Calculated properties

Compound	Symmetry	Theory	Remark	top zone-centre optical mode [cm-1]	experiment
SrAu5	P6/mmm	r2SCAN meta-GGA	without LO-TO splitting	171	-
Ge2P2S6	P21/c	r2SCAN meta-GGA	without LO-TO splitting	587	-
Mg2HgSe3	Cc	r²SCAN+rVV10	without LO-TO splitting	303	-
Zr2Co2In	P4/mbm	r2SCAN meta-GGA	without LO-TO splitting	261	-
Ca2(O2)F5	Cmmm	r2SCAN meta-GGA	has imaginary modes; without LO-TO splitting	1726	-
BaAg(SeO4)2	P-1	r2SCAN meta-GGA	without LO-TO splitting	893	-
HoSI	Pmmn	r²SCAN+rVV10	without LO-TO splitting	317	-
silver tricyanomethanide (AgC4N3)	Ima2	r²SCAN+rVV10	without LO-TO splitting	2299	-
ScAsO3	R3m	r2SCAN meta-GGA	without LO-TO splitting	750	-
Sr2AgZnF8	P-1	r2SCAN meta-GGA	has imaginary modes; without LO-TO splitting	446	-
1T-molybdenum(IV) sulfide	-	r²SCAN+rVV10	has imaginary modes; without LO-TO splitting	401	MoS2 (P63/mmc): highest zone-centre phonon 470 cm⁻¹ (300 K, infrared reflectivity)
9R-cesium nickel trifluoride	-	r²SCAN+U	without LO-TO splitting	459	-
K2Sc2NpS6	C2/m	r²SCAN+rVV10	without LO-TO splitting	322	-
C10H22MgO2	C2/c	r²SCAN+rVV10	without LO-TO splitting	3119	-
Fe2As	P4/nmm	r2SCAN meta-GGA	without LO-TO splitting	283	-
orthorhombic FeAlO3	-	r²SCAN+U	without LO-TO splitting	821	-